DFT results

Q: What does PET-MAD-S 1.6 (machine-learned potential) give for orthorhombic Ge2HfTi (space group Pmma) (-3.6% uniaxial strain along [001], other dimensions held)?
A: The E(ε) − E(0) is 10.12 meV per atom and the tension-positive uniaxial stress is -5.274 GPa.

Task: estimate the DFT-PBE result for trigonal BC2Hf2Zr (space group P3m1) (-1% uniaxial strain along [0001]).
Answer: unit cell dimension a 3.325 angstrom, cell length c 8.231 angstrom, density 10.18 g/cm^3, nearest-neighbor distance averaged over all atoms 2.339 angstrom, shortest C nearest-neighbour distance 2.311 angstrom and largest C–ligand distance in the first coordination shell 2.339 angstrom

Task: estimate the DFT-PBE result for an isolated sheet of stannic sulfide (SnS2).
Answer: calculated band gap 1.6 eV

Q: What does DFT (LDA) give for tetragonal Al3AuLa (space group I4mm) (at 3 GPa)?
A: The density of electronic states g(E) within roughly 0.2 eV on either side of the Fermi level is 0.243 states/eV per atom.

Q: What does DFT-PBEsol give for orthorhombic AlLi4O6Ta (space group Amm2) (-3% biaxial strain in the (100) plane)?
A: The unit cell dimension a is 4.034 angstrom, the unit-cell parameter b is 10.02 angstrom, the cell length c is 5.991 angstrom, the density is 4.549 g/cm^3, the nearest-neighbor distance averaged over all atoms is 1.851 angstrom and the shortest Li nearest-neighbour distance is 1.866 angstrom.

Task: estimate the DFT-r2SCAN result for trigonal Ga6N5P (space group P3m1).
Answer: cell volume per atom 13 A^3/atom

Task: estimate the HSE06@PBE result for trigonal Al2As2GaP (space group P3m1) (+1.5% uniaxial strain along [0001], other dimensions held).
Answer: calculated band gap 1.9 eV

Task: estimate the GFN1-xTB (tight binding) result for monoclinic Mo3S6Se2W (space group Cm) (remark: doubtful: it relaxed to a cell whose proportions differ from the given one's by over 8%).
Answer: directionally averaged hole effective mass (harmonic mean) 0.897 m0, G_VRH 26.85 GPa, Young's modulus E in the Hill approximation 69.00 GPa and isotropic Poisson ratio (VRH) 0.285

Q: What does DFT-PBEsol give for rhombohedral HfLi8O6 (space group R-3) (+2.4% biaxial strain in the (0001) plane)?
A: The directionally averaged hole effective mass (harmonic mean) is 1.236 m0, the E(ε) − E(0) is 5.674 meV per atom and the average in-plane normal stress (+ tensile, − compressive) is 4.629 GPa.

Task: estimate the PBE+D3(BJ) result for CuC5As3H4S (space group P21) (at 4 GPa).
Answer: cell volume per atom 12 A^3/atom

As measured, unstrained SiC (3-layer polytype, F-43m) has a highest zone-centre phonon of 795 cm⁻¹ (Raman).
Q: What does GFN1-xTB (tight binding) give for B1 carborundum (+1.2% uniaxial strain along [111]) (remark: without LO-TO splitting)?
A: The highest optical phonon frequency at Γ is 287 cm-1.

Task: estimate the DFT-HSE06 result for cubic CuFeIr4Se8 (space group F-43m) (remark: not the ground state).
Answer: highest spin moment of any atom 3.701 μB

Q: What does rev-vdW-DF2 give for tetragonal O2SnZn (space group P4mm)?
A: The unit cell dimension a is 3.882 angstrom, the cell length c is 4.581 angstrom, the density is 5.197 g/cm^3 and the nearest-neighbor distance averaged over all atoms is 2.072 angstrom.

Task: estimate the Stillinger-Weber (force field) result for trigonal CdHgSSe (space group P3m1).
Answer: G_VRH 27.85 GPa, Young's modulus E in the Hill approximation 72.25 GPa, elastic modulus C11 99.76 GPa, elastic modulus C12 42.67 GPa, elastic modulus C13 36.98 GPa and elastic modulus C33 101.1 GPa

In experiments on unstrained VCoSi (Pnma), the volume is 12.23 Å³/atom (293 K, diffraction).
Q: What does DFT-r2SCAN give for VCoSi (space group F-43m) (+2% biaxial strain in the (001) plane)?
A: The cell volume per atom is 13 A^3/atom.

Task: estimate the PET-MAD-S 1.6 (machine-learned potential) result for rhombohedral AlGaSb2 (space group R3m).
Answer: cell volume per atom 29 A^3/atom